monoclinic ordered Ge<sub>0.75</sub>Si<sub>0.25</sub> (Cm) / DFT (PBE) / calculated lowest direct band-gap energy E<sub>dir</sub>: 0.350 eV
alpha-sodium metavanadate / DFT (PBEsol) / calculated lowest direct band-gap energy E<sub>dir</sub>: 3.225 eV; vs measured: band gap 3.1 eV (powder, 295 K, diffuse reflectance)
Al4PAs3 (Pmm2), +1% biaxial strain in the (001) plane / DFT (PBEsol) / calculated lowest direct band-gap energy E<sub>dir</sub>: 1.239 eV
Li2BeSiO4 (C2221) / PBE+D3(BJ) / calculated lowest direct band-gap energy E<sub>dir</sub>: 5.840 eV
tetragonal ordered Hf<sub>0.75</sub>Zr<sub>0.25</sub>O<sub>2</sub> (I-42m) / DFT (PBE) / calculated lowest direct band-gap energy E<sub>dir</sub>: 4.476 eV
tetragonal lanthanum aluminate (LaAlO<sub>3</sub>) (I4/mcm), +3% (001) biaxial strain, out-of-plane dimension fixed / DFT (PBE) / calculated lowest direct band-gap energy E<sub>dir</sub>: 3.839 eV; vs measured: unstrained LaAlO3 (R-3c): band gap 5.6 eV (single crystal, optical measurement)
orthorhombic Cd<sub>3</sub>SeTe<sub>2</sub> (Imm2) / DFT (PBEsol) / calculated lowest direct band-gap energy E<sub>dir</sub>: 0.471 eV
Ba6SnPbO2 (Fm-3m) / PBE0 / calculated lowest direct band-gap energy E<sub>dir</sub>: 0.488 eV
orthorhombic La<sub>3</sub>NbO<sub>7</sub> (Cmcm), -3% [100] uniaxial strain / DFT (PBE) / calculated lowest direct band-gap energy E<sub>dir</sub>: 3.010 eV
monoclinic ordered Ga<sub>0.5</sub>Al<sub>1.5</sub>O<sub>3</sub> (Pm), +2.4% isotropic strain within the (001) plane / HSE06@PBE / calculated lowest direct band-gap energy E<sub>dir</sub>: 4.728 eV; vs measured: Ga0.5Al1.5O3 (alloy, R-3c): band gap 7.88 eV (film, XPS energy-loss onset)
MgZn3O4 (Cm), +0.5% uniaxial strain along [001] / HSE06@PBE / calculated lowest direct band-gap energy E<sub>dir</sub>: 3.116 eV; vs measured: MgZn3O4 (alloy, P63mc): band gap 3.83 eV (film, optical absorption)
PbSi5C6 (P3m1) / r2SCAN meta-GGA (remark: doubtful: the gap is so narrow that the bands may be crossed or inverted) / calculated lowest direct band-gap energy E<sub>dir</sub>: 1.115 eV